Calculated properties

r2SCAN+rVV10 run on trigonal Cd2MnTe3 (P3m1), (11-20) facet finished: ionization potential = 5.61 eV
RPBE run on orthorhombic W2OsB2 (Pnnm), compare: mixture finished: volume calculated with the RPBE functional = 11.47 Å^3/atom, E_form (GGA-RPBE) = -0.259 eV/atom
DFT-r2SCAN run on α-Al2O3 (R-3c) finished: electronic dielectric constant = 3.06, wavenumber of the lowest optical phonon at the Γ point = 308 cm-1, highest Γ-point phonon frequency including LO–TO splitting = 907 cm-1; vs experiment: electronic permittivity = 3.1 (single crystal, 300 K)
DFT-r2SCAN run on chalcopyrite CuBSe2 (I-42d) finished: G-modulus = 54 GPa, E = 137 GPa
DFT-HSE06 run on Lu2Si2O7 (C2/m) finished: calculated E_g = 6.51 eV; vs experiment: optical gap = 7.15 eV (10 K, exciton peak in synchrotron VUV luminescence excitation)
DFT-r2SCAN run on monoclinic Sc5Ga3 (C2/m), (11-1) facet finished: work function = 3.29 eV
r2SCAN+rVV10 run on AuGeAs (C2) finished: formation enthalpy = -0.08 eV/atom
DFT-r2SCAN run on chalcopyrite CdSnP2 (I-42d) (remark: without LO-TO splitting) finished: highest-frequency Γ mode without LO–TO splitting = 345 cm-1